BiAlO3 in R3m, #160, under 5 GPa pressure
functional: HSE06@PBE
computed minimum direct energy gap: 3.877 eV

HfZrO4 in P-4m2, #115, +1% (001) biaxial strain
functional: GGA-PBEsol
computed electronic band gap: 4.01 eV

Na2AgI3 in P-3m1, #164, +1.6% (0001) biaxial strain
functional: GGA-PBEsol
computed electronic band gap: 2.34 eV

Ge2SiC in P3m1, #156, under 1 GPa pressure
functional: rev-vdW-DF2
average volume per atom: 16.2 Å3/atom

TaCo4Al in P-3m1, #164, magnetic ordering: ferromagnetic
functional: GGA-PBE
formation energy per atom: -0.23 eV atom⁻¹

AlCu in P-1, #2
functional: GGA-PBEsol
average volume per atom: 13.8 Å3/atom
measured: AlCu (C2/m): volume 14.03 Å³/atom (diffraction)

TiAs in P6_3/mmc, #194
functional: GGA-PBE
average volume per atom: 17.5 Å3/atom

Ta5NbN6 in Cm, -2% uniaxial strain along [010]
functional: GGA-PBE
longest N–neighbour distance in the first coordination sphere: 2.175 Å
average transverse strain: 0.467 %

K4Sb3 in Cmcm, #63
functional: PET-OMat-S (machine-learned potential)
shear modulus (VRH average): 8.91 GPa
Young's modulus E in the Hill approximation: 22.08 GPa
polycrystalline Poisson's ratio ν (Hill average): 0.240
polycrystalline longitudinal sound velocity: 2.948 km s⁻¹
polycrystalline shear wave velocity: 1.725 km s⁻¹
Debye temperature (elastic): 164.7 K

CoCr2VO6 in C2, #5
functional: PBE+U
formation energy per atom: -2.16 eV atom⁻¹

ZrN in P6_3/mmc, #194, uniaxial strain ∥ [0001]: +1%
functional: r²SCAN
remark: doubtful
average electron speed at the Fermi level: 4.635 10⁵ m/s

Fe3Co2Ni in P4/mmm, #123, uniaxial strain ∥ [001]: +3%
functional: GGA-PBE
largest local magnetic moment (spin contribution): 2.707 Bohr magnetons

NaTaOH3 in P-1
functional: WC
formation energy per atom: -0.78 eV atom⁻¹

InSbSe2 in P3m1, #156
functional: AM05
formation energy per atom: -0.11 eV atom⁻¹

K2EuSb5 in Cmc2_1, #36
functional: PBE+U
unit-cell parameter a: 8.754 Å
b: 11.06 Å
c: 12.03 Å

Sr3ZrTi2O9 in P-3m1, #164, uniaxial strain ∥ [0001]: +1.5%
functional: rigid-ion Morse (force field)
energy relative to the unstrained structure: 2.265 meV per atom
σ (uniaxial, tension positive): 3.774 GPa